DFT results

PZT 50/50 (Pb₂ZrTiO₆) (P4mm) by DFT-LDA => V/N 13.0 Å³ per atom
marcasite-type ruthenium diarsenide (Pnnm) by PET-OMAD-S+D3(BJ) (machine-learned potential) => V/N 16.1 Å³ per atom [experimental value: volume 16.61 Å³/atom (diffraction)]
PbTiS₃ (Pm3̄m) by DFT (PBE) => V/N 21.8 Å³ per atom
Na₂Hg (I4/mcm) by r2SCAN meta-GGA => V/N 29.3 Å³ per atom
rhombohedral LaAlO3 (R-3c), at 12 GPa by DFT (PBEsol) => V/N 10.2 Å³ per atom [experimental value: LaAlO3 (R-3c) at ambient pressure: volume 10.85 Å³/atom (diffraction)]
K₂NaAsCl₆ (Fm3̄m), P = 2 GPa by DFT (PBEsol) => V/N 25.1 Å³ per atom
BaPbHf2O6 (Amm2) by DFT (PBEsol) => V/N 14.1 Å³ per atom
VNbC₂ (R3̄m) by DFT (PBE) => V/N 10.2 Å³ per atom
Hg₂SeTe (R3m), P = 1.5 GPa by MACE-MPA-0 (machine-learned potential) => V/N 32.9 Å³ per atom
FeCoNi₂ (Pmm2), (100) plane strained biaxially by +2.4% by MEAM (force field) => V/N 11.5 Å³ per atom
Ti2N2O (Cmc21) by DFT (PBE) => V/N 16.7 Å³ per atom
WMoO₆ (P4mm), (001) plane strained biaxially by +2% by MACE-MPA-0 (machine-learned potential) => V/N 14.9 Å³ per atom
BiSbTe₂ (P3m1), (0001) plane strained biaxially by -3.6% by PBE+D3 => V/N 32.7 Å³ per atom
GeSiC₂ (R3m), (112̄0) plane strained biaxially by -1% by DFT (PBEsol) => V/N 10.9 Å³ per atom
nickel antimonide (NiSb) (Fm3̄m) by DFT (PBEsol) => V/N 17.4 Å³ per atom [experimental value: NiSb (P63/mmc): volume 17.28 Å³/atom (diffraction)]
Sn₂Si₃C₅ (R3m) by MACE-MPA-0 (machine-learned potential) => V/N 13.5 Å³ per atom